Computed values

formula, symmetry, case, theory, volume [Å³/atom], experiment
monoclinic HfZr2Se6, C2/m, uniaxial strain ∥ [100]: +2.4%, SevenNet-l3i5+D3(BJ) (machine-learned potential), 24.9, -
marcasite-type ruthenium diantimonide, Pnnm, -, DFT-PBEsol, 21.0, volume = 21.05 Å³/atom (diffraction)